{"compound": "orthorhombic tin monoselenide", "space_group": "No. 62", "system": "two-dimensional (2D) nanosheet, 4-layer-thick film", "method": "HSE06@PBE", "ionization potential [eV]": 4.64, "experimental value": "SnSe (orthorhombic (GeS-type, Pnma)): ionisation energy = 4.92 eV ((100) face, XPS secondary cut-off)"}
{"compound": "Al₈C₃N₄", "space_group": "No. 166", "system": "neutral antisite aluminum on the carbon sublattice (6-fold site), 45-atom simulation cell", "method": "PBEsol", "density of states within about 0.4 eV of the Fermi level [states/eV per atom]": 0.085}
{"compound": "Th2SeS5", "space_group": "Pm", "system": "sheet, 1 layer", "method": "r2SCAN+D3(BJ)", "remark": "doubtful", "electron affinity [eV]": 4.36}
{"compound": "Ti₃CN₂", "space_group": "No. 12", "system": "neutral titanium monovacancy (site 1 of 2), 30-atom simulation cell", "method": "PBE", "density of states within about 0.4 eV of the Fermi level [states/eV per atom]": 0.271}